Hg₈SeTe₇ (R3m) by MACE-MPA-0 (machine-learned potential) -> shear modulus (Hill average) 14.29 GPa, Young's modulus (Hill average) 38.04 GPa, elastic constant C11 61.19 GPa, elastic constant C12 28.02 GPa, elastic constant C13 23.48 GPa, elastic constant C33 65.98 GPa
Ba₃As₂P (P6̄2m) by PET-OMat-S+D3(BJ) (machine-learned potential) -> lowest optical phonon at the zone centre (negative if imaginary) 67.78 cm⁻¹
Al₃Ru₄Mo (Cmmm), ordered Cmmm structure with 42% unlike-atom pairs by SCAN+rVV10 (remark: doubtful: it includes the strain energy of another functional's geometry) -> energy relative to the I4/mmm order 2.224 meV/atom
SnMnF₆ (P1̄) by DFT (r2SCAN) -> formation energy -2.82 eV/atom
Sn₂CuO₃ (P4mm), ε_[110] = +0.75%, uniaxial by rev-vdW-DF2 -> density of states within about 0.4 eV of the Fermi level 0.303 states/eV per atom, energy relative to the unstrained cell 0.392 meV/atom, uniaxial stress, positive in tension 1.221 GPa
Nb₂TiHfSi₄ (Pmmm) by r²SCAN+SOC -> formation energy -0.41 eV/atom
Mn₄BeMgSe₆ (P3m1) by DFT (r2SCAN) -> volume 24.5 Å³/atom
3R-InAgO₂ by SevenNet-l3i5 (machine-learned potential) -> bulk modulus 111 GPa
Hg₂Mg₃Se₅ (R3m) by SevenNet-l3i5 (machine-learned potential) (remark: without LO-TO splitting) -> highest zone-center phonon 288 cm-1
Mg2Sn5S5Se2 (R3m), -0.8% biaxial strain in the (10-10) plane by MACE-MPA-0 (machine-learned potential) -> energy relative to the unstrained cell 0.763 meV/atom, mean in-plane stress, positive in tension -0.635 GPa
C4H7BrINS2 (Cc) by r²SCAN+D3(BJ) -> volume 13.9 Å³/atom [lab value: volume 14.56 Å³/atom (293 K, diffraction)]
IrMnHfGe (F4̄3m) by MACE-MPA-0+D3(BJ) (machine-learned potential) -> longitudinal speed of sound in a polycrystal 4.128 km/s, transverse speed of sound in a polycrystal 1.511 km/s, elastic Debye temperature 207.0 K
Sr2WTiO6 (C2/m), -1.6% uniaxial strain along [100] by HISS -> volume 12.0 Å³/atom
SnCoNi₂ (F4̄3m) by DFT (PBEsol) (remark: doubtful) -> density of states within about 0.2 eV of the Fermi level 1.450 states/eV per atom
Cu₂Rb₅KBr₄ (C2/m), in the KRb₅Au₂Br₄ lattice by DD-PBE0+SOC -> calculated smallest direct gap 3.613 eV
RuPt4NiGe4 (Amm2) by DFT (r2SCAN) -> calculated band gap 0.00 eV